Simulation summary

Compound  Symmetry  Method  Calculated energy gap [eV]  measured
ordered Ga0.25Al0.75N  Amm2  r2SCAN meta-GGA  3.79  Ga0.25Al0.75N (alloy, wurtzite, P63mc): band gap 5.25 eV (film, 300 K, deep-UV photoluminescence)